DFT results

Experimentally, CuInSe2 (I-42d) has a band gap of 1.04 eV (298 K). We ran HLE17 on alpha-CuInSe2 (r²SCAN-relaxed geometry) and found that its calculated band-gap energy is 0.3 eV.

Experimentally, Te1 Zn1 (F-43m) has a bulk modulus of 51 GPa (cubic ZnS type, mean cation polyhedral modulus, equals crystal's by symmetry). When Te1 Zn1 (space group F-43m, cubic) is calculated with PET-MAD, Reuss's bound at 300 K, on a structure that the potential relaxed and DFT didn't, the bulk modulus is 46 GPa.

In experiments on InGaO3 (P63/mmc), a = 3.31, c = 12.039 Å (diffraction). When InGaO3 II is calculated with rVV10, the lattice parameter a is 3.381 angstrom and the lattice parameter c is 12.255 angstrom.

As measured, CuF2 (P21/c) has a = 3.294, b = 4.568, c = 5.358 Å (4.2 K, neutron powder diffraction, on the paper's own axes). We ran AM05 on monoclinic CuF2 (space group P21/c, monoclinic) and found that its lattice parameter a is 3.354 angstrom, its b lattice parameter is 4.578 angstrom, its lattice parameter c is 5.304 angstrom and its β angle is 119.57 °.

Measurements on Te (P3121) find a band gap of 0.33 eV. When trigonal Te (based on the r²SCAN-rVV10 crystal structure) is calculated with PBEsol with ACBN0's U's, the calculated band-gap energy is 0.3 eV.

We ran r²SCAN on half-Heusler HfPdSn and found that its calculated E_g (direct) is 1.54 eV.

We ran RPBE on benitoite (BaTiSi3O9) and found that its modulus of elasticity in shear (isotropic) is 53.8 GPa, its Young's modulus of a randomly oriented polycrystal is 137 GPa, its ν_iso is 0.270, its stiffness matrix element C11 is 165 GPa, its stiffness matrix element C12 is 54.7 GPa and its stiffness matrix element C13 is 65.7 GPa.

Measurements on RhGa3 (Cmc21) find a volume of 15.56 Å³/atom (diffraction). When RhGa3 (space group P42/mnm) is calculated with PET-OMat (a learned potential that was trained on PBE), at its own relaxed structure and not DFT's, the cell volume per atom is 18 Å3/atom.

Experimentally, MnAl2O4 (Fd-3m) has a C44 of 124.9 GPa (single crystal, Brillouin scattering). When galaxite (MnAl2O4) is calculated with r²SCAN+D3 (remark: D3 may have made this false), the stiffness matrix element C33 is 281 GPa, the stiffness matrix element C44 is 105 GPa and the stiffness matrix element C66 is 105 GPa.

In the lab, CuAs2O4 (P42/mbc) shows a net moment of 0.15 μB/atom (at 1.85 K, by SQUID magnetometry, on randomly oriented crystals). When trippkeite CuAs2O4 is calculated with MS2, the net magnetic moment μ is 0.1 μ_B/atom.

As measured, SrAl2O4 (P21) has a formation enthalpy of -2325 kJ/mol (298 K, Barin's thermochemical tables). We ran optB86b-vdW on SrAl2O4 (space group P21) and found that its E_form is -3.2 eV per atom.

Experiment gives CsCl (Pm-3m) a formation enthalpy of -442.9 kJ/mol (compiled standard enthalpy). When B2 CsCl is calculated with r²SCAN+D3, the E_form is -2.3 eV per atom.

When Fe1 P1 S3 (space group C2/m, monoclinic) is calculated with MS2, the net magnetic moment μ is 0.0 μ_B/atom.

When Ba1 F4 Mn1 (space group Cmc21, orthorhombic) is calculated with r²SCAN0 (remark: in its own antiferromagnetic order), the net magnetic moment μ is 0.0 μ_B/atom.

We ran rev-vdW-DF2 on C2 K2 Mg1 O6 (space group R-3m, rhombohedral) and found that its modulus of elasticity in shear (isotropic) is 26.5 GPa, its Young's modulus of a randomly oriented polycrystal is 69.6 GPa, its ν_iso is 0.312, its stiffness matrix element C11 is 172 GPa, its stiffness matrix element C12 is 53.9 GPa and its stiffness matrix element C13 is 29.8 GPa.

As measured, Sm (R-3m) has an ordered moment of 0.1 μB (rhombohedral, for Sm). We ran r²SCAN+D4 on α-Sm (space group R-3m, rhombohedral) (remark: 4f moments left out) and found that its spin magnetic moment of Sm is 0.21 μB.

In experiments on AlH3 (R-3c), a = 4.449, c = 11.804 Å (powder). We ran B3LYP on AlH3 (space group R-3c) and found that its lattice parameter a is 4.644 angstrom and its lattice parameter c is 11.751 angstrom.

Experiment gives Ag2 Ge1 S3 (Cmc21) a volume of 22.06 Å³/atom (diffraction). We ran OFR2 on Ag2 Ge1 S3 (space group Cmc21, orthorhombic) and found that its cell volume per atom is 22 Å3/atom.

When CsCl-type TiFe is calculated with LDA, the net magnetic moment μ is 0.0 μ_B/atom.

When Ba2 Gd1 In1 Te5 (space group Cmc21, orthorhombic) (based on the r²SCAN-rVV10 crystal structure) is calculated with B3LYP, the calculated E_g (direct) is 1.73 eV.

We ran r²SCAN0 on kyawthuite (BiSbO4) and found that its highest zone-centre mode frequency (LO/TO splitting included) is 835 cm⁻¹.

As measured, Ir (Fm-3m) has a longitudinal speed of sound of 5.38 km/s (298 K), a transverse speed of sound of 3050 m/s (fcc) and a Debye temperature of 420 K (low-temperature value). We ran PBE+D3 on fcc Ir (space group Fm-3m) and found that its sound velocity, longitudinal is 5.56 km/s, its shear wave velocity is 3.26 km/s and its Debye characteristic temperature is 444 K.

Measurements on CuFeS2 (I-42d) find a = 5.25 Å (chalcopyrite). We ran HSE06 on chalcopyrite CuFeS2 and found that its lattice parameter a is 5.328 angstrom and its lattice parameter c is 10.511 angstrom.

When NbRh3 (Pm-3m) is measured, a = 3.865 Å (diffraction). When L12 NbRh3 is calculated with SCAN, the lattice parameter a is 3.853 angstrom.

Measurements on C (Fd-3m) find a = 3.57 Å (diamond, experimental reference value). When C (space group Fd-3m, cubic) is calculated with optB88-vdW, the lattice parameter a is 3.573 angstrom.

In experiments on Mg (P63/mmc), the highest zone-centre phonon is 7.23 THz, or 241 cm⁻¹ (hcp, 290 K, Γ3+ mode, from force-constant fit to measured phonon data). When hcp Mg (space group P63/mmc, hexagonal) is calculated with PBEsol (remark: without LO-TO splitting), the highest phonon wavenumber at q = 0 (without LO–TO splitting) is 253 cm⁻¹.

We ran r²SCAN on Cl1 O3 Rb1 (space group R3m, rhombohedral) (remark: without LO-TO splitting) and found that its highest phonon wavenumber at q = 0 (without LO–TO splitting) is 945 cm⁻¹.

When Au2 Ti1 (I4/mmm) is measured, a = 3.43 Å. When Au2 Ti1 (space group I4/mmm, tetragonal) is calculated with r²SCAN+rVV10, the lattice parameter a is 3.418 angstrom and the lattice parameter c is 8.551 angstrom.

We ran G0W0@HSE06 on cubic perovskite CsCaCl3 (based on the r²SCAN-rVV10 crystal structure) and found that its calculated E_g (direct) is 8.96 eV.

In the lab, CdGeP2 (I-42d) shows a band gap of 1.8 eV. When chalcopyrite CdGeP2 (space group I-42d, tetragonal) is calculated with HSEsol, the calculated E_g (direct) is 1.77 eV.